DFT results

Compound  Symmetry  Theory  Bulk modulus K [GPa]  experiment
CsCl-type SrTe  -  r²SCAN+rVV10  40  SrTe (Fm-3m): bulk modulus = 40 GPa (powder, high-pressure X-ray diffraction)
WAl15Sb12As4  R3m, rhombohedral  r²SCAN+rVV10  61  -
CsMgTl11  C2/m, monoclinic  r²SCAN+rVV10  31  -
BaTe2O6  Cmcm, orthorhombic  r2SCAN  87  bulk modulus = 88 GPa (synchrotron X-ray diffraction in a diamond-anvil cell)
D019 Ti3Ga  -  r2SCAN  125  -
CaCu2Al3  P6/mmm, hexagonal  r2SCAN  89  -
AgSbTe2  R-3m  r²SCAN+rVV10  57  AgSbTe2 (Fm-3m): bulk modulus = 45 GPa
Pd3Bi2S2  C2/m  r2SCAN  60  -
NaCuO  I4/mmm, tetragonal  r²SCAN+U  53  -
Cr7OsN16  Pm, monoclinic  r2SCAN  250  -
HfZr2  P6/mmm, hexagonal  r2SCAN  104  -
GdHCl2  P21/m, monoclinic  r²SCAN+rVV10  24  -
Li4Ca3Si2N6  C2/m, monoclinic  r2SCAN  107  -
Cu6ZnAl3  P3m1, trigonal  r2SCAN  112  -
monoclinic NbTe2  -  r²SCAN+rVV10  41  -
YZn5  P6/mmm, hexagonal  r2SCAN  92  -
fluoralforsite (Ba5(PO4)3F)  -  r²SCAN+rVV10  75  -
AlMoO4  Cmmm, orthorhombic  r2SCAN  245  -
NaLiZnP2O7  P21/c, monoclinic  r2SCAN  55  -
Tl2Pt5S6  P21/c  r2SCAN  73  -
MgCr2Se4  Fd-3m, cubic  r2SCAN  72  -
CoCr2Se4  C2/m  r2SCAN  67  -
LuPd3  Pm-3m  r2SCAN  149  -
Cu2Cd3P10  R3m, rhombohedral  r2SCAN  72  -